Simulation summary

With DFT (PBE), we obtain for indium aluminum gallium oxide (In2AlGaO6) (No. 8) an a-axis lattice constant of 12.72 Å, a length of lattice vector b of 3.223 Å, a length of lattice vector c of 6.078 Å, a calculated density of 5.732 g/cm^3, a mean nearest-neighbor separation of 1.942 Å and a conventional unit cell angle β of 100.9 °.
With PBE+D3(BJ), we obtain for palladium sulfide (PdS2) (No. 61) (-1% uniaxial strain along [001]) an a-axis lattice constant of 5.531 Å, a length of lattice vector b of 5.593 Å, a length of lattice vector c of 7.009 Å, a calculated density of 5.225 g/cm^3 and a longest S–neighbour distance in the first coordination sphere of 2.348 Å. In experiments on PdS2 (Pbca), a = 5.46, b = 5.541, c = 7.531 Å (powder, on the paper's own axes). In experiments on unstrained PdS2 (Pbca), the density is 4.75 g/cm³.
With DFT (PBE), we obtain for Nb2C (P-3m1) (-1.5% uniaxial strain along [11-20]) an a-axis lattice constant of 3.135 Å, a length of lattice vector c of 4.992 Å, a calculated density of 7.817 g/cm^3, a mean nearest-neighbor separation of 2.183 Å, a smallest first-neighbour distance of carbon of 2.183 Å and a longest C–neighbour distance in the first coordination sphere of 2.204 Å. Measurements on unstrained Nb2C (Mo2C type, P-3m1) find a density of 7.85 g/cm³ (x-ray). Measurements on unstrained Nb2C (Mo2C type, pseudohexagonal, P-3m1) find a = 3.128, c = 4.974 Å.
With PBE+U, we obtain for Cd2CrO4 (Pbam) an a-axis lattice constant of 5.514 Å, a length of lattice vector b of 9.959 Å and a length of lattice vector c of 3.090 Å.
Calculations on bismuth antimonide (Bi3Sb5) (No. 160) with DFT (PBE) yield an a-axis lattice constant of 8.926 Å, a length of lattice vector c of 11.79 Å, a calculated density of 7.567 g/cm^3, a mean nearest-neighbor separation of 2.984 Å, a smallest first-neighbour distance of bismuth of 3.021 Å and a longest Bi–neighbour distance in the first coordination sphere of 3.033 Å.
With DFT (PBEsol), we obtain for HfSiO4 (No. 4) (-2% biaxial strain in the (001) plane) an a-axis lattice constant of 7.765 Å, a length of lattice vector b of 7.792 Å, a length of lattice vector c of 7.921 Å, a calculated density of 3.751 g/cm^3, a mean nearest-neighbor separation of 1.723 Å and a smallest first-neighbour distance of hafnium of 1.919 Å. As measured, unstrained HfSiO4 (zircon type (hafnon), I41/amd) has a density of 6.97 g/cm³ (synthetic).
With DFT (PBEsol), we obtain for strontium titanium manganese oxide (Sr2TiMnO6) (No. 123) (at 8 GPa) (remark: not the ground state) an a-axis lattice constant of 3.800 Å, a length of lattice vector c of 7.546 Å, a calculated density of 5.699 g/cm^3, a mean nearest-neighbor separation of 2.032 Å, a smallest first-neighbour distance of titanium of 1.900 Å and a longest Ti–neighbour distance in the first coordination sphere of 1.931 Å.
Calculations on Si3Sn (P-4m2) (-1.6% biaxial strain in the (001) plane) with DFT (PBE) yield an a-axis lattice constant of 3.998 Å, a length of lattice vector c of 5.863 Å, a calculated density of 3.597 g/cm^3, a mean nearest-neighbor separation of 2.438 Å, a smallest first-neighbour distance of tin of 2.568 Å and a longest Sn–neighbour distance in the first coordination sphere of 2.568 Å.
Calculations on a nanosheet of tungsten molybdenum selenide (WMoSe4) (+0.8% uniaxial strain along a shortest lattice vector) with DFT (PBEsol) yield an a-axis lattice constant of 3.297 Å, a length of lattice vector b of 5.658 Å, a mean nearest-neighbor separation of 2.519 Å, a thickness excluding van der Waals radii of 3.332 Å, a smallest first-neighbour distance of tungsten of 2.517 Å and a longest W–neighbour distance in the first coordination sphere of 2.527 Å.
With DFT (PBEsol), we obtain for thortveitite-type In2Ge2O7 (-0.5% uniaxial strain along [001]) an a-axis lattice constant of 6.668 Å, a length of lattice vector b of 8.888 Å, a length of lattice vector c of 4.936 Å, a calculated density of 5.653 g/cm^3, a mean nearest-neighbor separation of 1.822 Å and a smallest first-neighbour distance of germanium of 1.733 Å. Experiment gives In2Ge2O7 (C2/m) a = 6.647, b = 8.773, c = 4.918 Å (300 K, X-ray diffraction, on the paper's own axes).
With DFT (PBE), we obtain for intermetallic CrGa3Al2 (No. 167) an a-axis lattice constant of 4.979 Å and a length of lattice vector c of 25.35 Å.
Calculations on wurtzite GaSb (P63mc) with DFT (PBEsol) yield an a-axis lattice constant of 4.307 Å, a length of lattice vector c of 7.099 Å, a calculated density of 5.576 g/cm^3 and a mean nearest-neighbor separation of 2.643 Å. Experiment gives GaSb (F-43m) a density of 5.6137 g/cm³ (single crystal, 298 K).
With DFT (PBEsol), we obtain for Pt4S3Se3Te2 (Pm) (-1.6% uniaxial strain along [010]) an a-axis lattice constant of 5.137 Å, a length of lattice vector b of 3.689 Å, a length of lattice vector c of 13.03 Å, a calculated density of 9.206 g/cm^3, a mean nearest-neighbor separation of 2.466 Å and a smallest first-neighbour distance of platinum of 2.391 Å.
Calculations on NaNbO3 (Pm-3m) with DFT (LDA) yield an a-axis lattice constant of 3.916 Å, a calculated density of 4.531 g/cm^3, a mean nearest-neighbor separation of 2.120 Å and a shortest interatomic distance involving Nb of 1.958 Å. Experimentally, it has a = 3.9 Å (perovskite, cubic perovskite cell). Experimentally, NaNbO3 (natroniobite) has a density of 4.4 g/cm³ (natural mineral, specific gravity).
Calculations on barium scandium tantalum oxide (Ba2ScTaO6) (No. 38) with DFT (PBE) yield an a-axis lattice constant of 8.393 Å, a length of lattice vector b of 5.877 Å, a length of lattice vector c of 5.888 Å, a calculated density of 6.822 g/cm^3 and a mean nearest-neighbor separation of 2.166 Å.
With DFT (r2SCAN), we obtain for TiWCN (No. 160) an a-axis lattice constant of 3.040 Å, a length of lattice vector c of 15.06 Å, a calculated density of 10.65 g/cm^3 and a mean nearest-neighbor separation of 2.127 Å.
With PBE+U, we obtain for EuB2ZrO6 (No. 167) an a-axis lattice constant of 5.074 Å and a length of lattice vector c of 33.99 Å.
With DFT (r2SCAN), we obtain for hafnium vanadium oxide (HfVO4) (No. 123) an a-axis lattice constant of 3.464 Å, a length of lattice vector c of 4.878 Å, a calculated density of 8.323 g/cm^3 and a mean nearest-neighbor separation of 2.099 Å.
Calculations on MoReS2Se2 (No. 187) (-0.5% biaxial strain in the (0001) plane) with r2SCAN+D3(BJ) yield an a-axis lattice constant of 3.180 Å, a length of lattice vector c of 12.75 Å, a calculated density of 7.502 g/cm^3, a mean nearest-neighbor separation of 2.462 Å, a smallest first-neighbour distance of sulfur of 2.405 Å and a longest S–neighbour distance in the first coordination sphere of 2.405 Å.
Calculations on GeZrO4 (No. 115) with DFT (PBE) yield an a-axis lattice constant of 3.468 Å, a length of lattice vector c of 5.502 Å, a calculated density of 5.719 g/cm^3, a mean nearest-neighbor separation of 1.963 Å and a shortest interatomic distance involving Zr of 1.992 Å.
With DFT (PBEsol), we obtain for O3-NaRhO2 (-3% biaxial strain in the (0001) plane) an a-axis lattice constant of 3.028 Å, a length of lattice vector c of 15.68 Å, a calculated density of 6.317 g/cm^3, a mean nearest-neighbor separation of 2.117 Å, a smallest first-neighbour distance of sodium of 2.341 Å and a longest Na–neighbour distance in the first coordination sphere of 2.341 Å. In experiments on unstrained NaRhO2 (R-3m), a = 3.097, c = 15.527 Å (diffraction).
Calculations on HfNb5CN5 (No. 156) (at 8 GPa) with DFT (r2SCAN) yield an a-axis lattice constant of 3.120 Å, a length of lattice vector c of 15.25 Å, a calculated density of 9.368 g/cm^3, a mean nearest-neighbor separation of 2.184 Å, a smallest first-neighbour distance of hafnium of 2.182 Å and a longest Hf–neighbour distance in the first coordination sphere of 2.207 Å.
With DFT (PBEsol), we obtain for barium aluminum zirconium oxide (BaAl2ZrO6) (No. 44) an a-axis lattice constant of 5.454 Å, a length of lattice vector b of 7.514 Å, a length of lattice vector c of 5.325 Å, a calculated density of 5.760 g/cm^3 and a mean nearest-neighbor separation of 1.992 Å.
Calculations on TeSe5 (C2) (C2 order with 33% unlike pairs) with PBE+D3(BJ) yield an a-axis lattice constant of 14.19 Å, a length of lattice vector b of 8.201 Å, a length of lattice vector c of 5.287 Å, a calculated density of 5.642 g/cm^3, a mean nearest-neighbor separation of 2.490 Å and a conventional unit cell angle β of 90.12 °.
With DFT (PBE), we obtain for wurtzite InN (No. 186) an a-axis lattice constant of 3.573 Å, a length of lattice vector c of 5.777 Å, a calculated density of 6.699 g/cm^3, a mean nearest-neighbor separation of 2.179 Å, a smallest first-neighbour distance of nitrogen of 2.179 Å and a longest N–neighbour distance in the first coordination sphere of 2.187 Å. Experimentally, InN (P63mc) has a = 3.538, c = 5.703 Å (wurtzite) and a density of 6.88 g/cm³.
Calculations on Ga3AlSb4 (Amm2) (-2% uniaxial strain along [010]) with DFT (LDA) yield an a-axis lattice constant of 4.306 Å, a length of lattice vector b of 8.425 Å, a length of lattice vector c of 12.24 Å, a calculated density of 5.408 g/cm^3, a mean nearest-neighbor separation of 2.612 Å and a smallest first-neighbour distance of gallium of 2.606 Å.
With DFT (PBE), we obtain for Cd2SnZnO4 (P4mm) an a-axis lattice constant of 4.019 Å, a length of lattice vector c of 7.716 Å, a calculated density of 6.301 g/cm^3 and a mean nearest-neighbor separation of 2.163 Å.
Calculations on VAsCl (Amm2) (-4.5% biaxial strain in the (100) plane) with PBE+D3(BJ) yield an a-axis lattice constant of 13.51 Å, a length of lattice vector b of 2.978 Å, a length of lattice vector c of 4.904 Å, a calculated density of 5.433 g/cm^3, a mean nearest-neighbor separation of 2.454 Å and a smallest first-neighbour distance of arsenic of 2.564 Å.
Calculations on BaSrCaMgSi2O8 (No. 156) (+3% uniaxial strain along [0001]) with DFT (PBE) yield an a-axis lattice constant of 5.498 Å, a length of lattice vector c of 7.188 Å, a calculated density of 4.179 g/cm^3, a mean nearest-neighbor separation of 1.868 Å, a smallest first-neighbour distance of silicon of 1.622 Å and a longest Si–neighbour distance in the first coordination sphere of 1.658 Å.
Calculations on Ti (Im-3m) with DFT (PBEsol) yield an a-axis lattice constant of 3.204 Å, a calculated density of 4.833 g/cm^3 and a mean nearest-neighbor separation of 2.775 Å. When it is measured, a = 3.31 Å (β, bcc) and the density is 4.35 g/cm³ (β, high-temperature phase, first solid formed on freezing).
With DFT (PBE), we obtain for Ti5V2C2N5 (No. 160) (-3% biaxial strain in the (0001) plane) an a-axis lattice constant of 2.907 Å, a length of lattice vector c of 52.27 Å, a calculated density of 5.670 g/cm^3, a mean nearest-neighbor separation of 2.078 Å, a smallest first-neighbour distance of nitrogen of 2.064 Å and a longest N–neighbour distance in the first coordination sphere of 2.127 Å.
Calculations on gallium aluminum nitride (Ga2AlN3) (No. 146) with DFT (PBE) yield an a-axis lattice constant of 5.520 Å, a length of lattice vector c of 15.53 Å, a calculated density of 5.068 g/cm^3 and a mean nearest-neighbor separation of 1.929 Å.